Relaxed structures from a DFT study of Sn on Si's site in Si2ON2 (Cmc21)

They can include metastable forms and reference structures, such as a clean host or a free molecule. Learned potentials proposed many of the starting structures, and made any amorphous part.

A periodic cell (N32O16Si31Sn, charge -2), relaxed in r2SCAN with forces of up to 0.45 eV/Å left:
80
Lattice="8.8846 -5.5009 0 -8.8846 -5.5009 0 0 -5.5009 -9.712" pbc="T T T"
Si -1.555 -10.22 -9.694
Si -2.835 -7.473 -9.706
O 4.481 -12.62 -9.515
O -4.539 -12.392 -9.538
Si 7.269 -10.133 -9.539
O 0.024 -9.891 -9.459
N 6.087 -8.937 -9.08
N 2.514 -14.369 -8.963
N 6.936 -11.753 -8.97
N -1.95 -11.737 -8.957
N 2.02 -11.65 -9.007
N -2.485 -8.989 -8.958
N 2.541 -8.909 -9.02
N 1.75 -6.258 -8.972
O 7.897 -9.857 -7.912
Si -1.514 -11.866 -7.293
Si 1.664 -11.803 -7.333
Si 6.17 -9.156 -7.322
Si -5.981 -9.078 -7.333
Si -2.821 -9.085 -7.271
Si 2.942 -9.017 -7.341
Si 1.522 -6.319 -7.301
Si -1.544 -6.162 -7.281
O 0.084 -12.094 -7.114
O -4.408 -9.41 -7.059
O 4.498 -9.184 -7.065
O -0.017 -6.607 -6.87
N 2.563 -13.057 -6.574
N -6.909 -10.308 -6.565
N 2.038 -10.293 -6.588
N 2.48 -7.54 -6.565
N -2.308 -13.153 -6.502
N -1.933 -10.372 -6.524
N -2.405 -7.607 -6.534
N 6.466 -10.532 -6.269
Si -1.528 -10.19 -4.857
Si 1.646 -10.156 -4.918
Si -5.976 -7.444 -4.909
Si -2.812 -7.444 -4.88
Si 2.916 -7.393 -4.921
Si 6.085 -7.45 -4.868
Si 1.539 -4.674 -4.915
Si -1.662 -4.738 -4.808
O 0.06 -9.855 -4.678
O 4.501 -7.065 -4.707
O -0.054 -4.394 -4.731
O -4.405 -7.178 -4.611
N 1.973 -11.698 -4.206
N 2.585 -8.91 -4.175
N -1.914 -11.688 -4.081
N -2.437 -8.955 -4.086
N -6.435 -8.929 -4.141
N 1.961 -6.174 -4.131
N 6.425 -8.926 -4.043
N -1.917 -6.241 -4.027
Si 2.918 -9.075 -2.492
Si -7.284 -6.313 -2.532
Si 1.59 -6.33 -2.457
Si 2.86 -3.566 -2.474
Si -2.856 -9.103 -2.413
Si -1.561 -6.372 -2.385
Si 7.325 -6.308 -2.394
Si -2.824 -3.583 -2.397
O -4.453 -9.413 -2.268
O 0.029 -12.13 -2.224
O 4.483 -9.383 -2.171
O 0.026 -6.688 -2.15
N 1.965 -10.309 -1.893
N -6.398 -7.559 -1.733
N -2.534 -7.573 -1.668
N 2.532 -7.564 -1.718
N 6.448 -7.592 -1.654
N -1.917 -4.847 -1.653
N 1.933 -4.806 -1.715
N -1.963 -10.331 -1.613
Sn 0.98 -9.979 -0.105
Si -3.001 -7.401 -0.016
Si 2.911 -7.422 -0.036
Si 1.609 -4.652 -0.03
Si 2.787 -1.847 -0.04
